Calculated properties

## Lu2SSe2 in Immm, +2% uniaxial strain along [001]
mTASK results
average electron effective mass: 0.44 m_e

## cubic Cr$_3$Co in Pm-3n, ε_[001] = -0.8%, uniaxial
LDA results
density of states within about 0.2 eV of the Fermi energy: 1.657 states/eV per atom
DOS spin polarization near E$_F$: -2.98 %
highest spin moment of any atom: 0.303 Bohr magnetons

## tetragonal SnGeO$_4$ in I-4
PBEsol results
enthalpy of formation: -1.49 eV/atom

## rhombohedral RuCu$_3$Al$_3$ in R3m, ε_[11-20] = -1%, uniaxial
PBEsol results
calculated electronic band gap: 0.00 eV

## cubic MnCu$_3$ in Pm-3m
WC results
remark: not the ground state
magnetization M: 0.96 Bohr magnetons per atom

## MnFe5GeGa in Amm2
rMS-RPBEl results
calculated electronic band gap: 0.00 eV

## orthorhombic Nb$_3$TeSe in Cmcm
rev-vdW-DF2 results
enthalpy of formation: -0.48 eV/atom

## B19 WIr, ε_[001] = -1.2%, uniaxial
PET-OMAD-S (machine-learned potential) results
V/N: 14.6 Å³/atom
observed: unstrained WIr (Pmma): volume = 14.78 Å³/atom (diffraction)

## tetragonal YScTe in P4/nmm
r²SCAN results
V/N: 25.1 Å³/atom

## trigonal PbGe$_3$ in P3m1, lattice parameters set to SnGe$_3$ values
LAK results
density of states within about 0.2 eV of the Fermi energy: 0.242 states/eV per atom

## tetragonal In$_4$PAs$_2$Sb in I-4
r2SCAN50 results
reflectance (589 nm): 25.55 %
n at 589 nm: 3.045
k at 589 nm: 0.000
n at 193 nm: 3.475
k at 193 nm: 3.028

## orthorhombic Cu$_2$ZnSiSe$_4$ in Pmn2$_1$, at p = 2 GPa
mBJ results
median optical excitation energy: 5.699 eV

## cubic Cs$_2$LiInCl$_6$ in Fm-3m
PBEsol results
enthalpy of formation: -1.72 eV/atom

## Nb2Rh3 in I4/mmm
r²SCAN results
remark: doubtful: it includes the strain energy of another functional's geometry
enthalpy of formation: -0.42 eV/atom

## AuSe2Br6 in P-1, at 1 GPa
rev-vdW-DF2 results
V/N: 29.1 Å³/atom

## trigonal Fe$_6$PtNi$_2$ in P-3m1
EAM (force field) results
modulus of rigidity (Hill average): 38.83 GPa
E$_{VRH}$: 106.8 GPa
C$_{11}$: 237.4 GPa
C$_{12}$: 111.7 GPa
C$_{13}$: 78.22 GPa
C$_{33}$: 264.7 GPa

## AgMnS2 in P63/mmc, on the lattice of AgNiS2
PBEsol results
DOS spin polarization near E$_F$: -73.23 %
highest spin moment of any atom: 2.008 Bohr magnetons

## CdBi2O4 in C2/m
PBEsol+D3(BJ) results
reciprocal of the direction-averaged inverse hole effective mass: 0.882 m_e

## tetragonal ScPdSb$_2$ in P4/nmm
SevenNet-l3i5 (machine-learned potential) results
enthalpy of formation: -0.66 eV/atom

## rhombohedral HfZr$_7$C$_4$P in R3m
MACE-MPA-0 (machine-learned potential) results
bulk modulus B$_0$: 113 GPa

## triclinic C$_2$H$_8$ClN$_5$O in P-1
rVV10 results
V/N: 9.5 Å³/atom
observed: volume = 9.67 Å³/atom (120 K, diffraction)

## monoclinic Bi$_4$STe$_5$ in Cm, under +0.75% shear between [010] and [001]
r2SCAN+D3(BJ) results
reciprocal of the direction-averaged inverse hole effective mass: 0.186 m_e
energy relative to the unstrained structure: 0.148 meV atom⁻¹
σ$_{shear}$: 0.190 GPa

## PbSiGe2 in Amm2, -1.6% uniaxial strain along [100]
PET-OMat-S (machine-learned potential) results
V/N: 27.1 Å³/atom

## hexagonal WMo$_2$Ru$_3$ in P-6m2
SevenNet-0 (machine-learned potential) results
V/N: 15.0 Å³/atom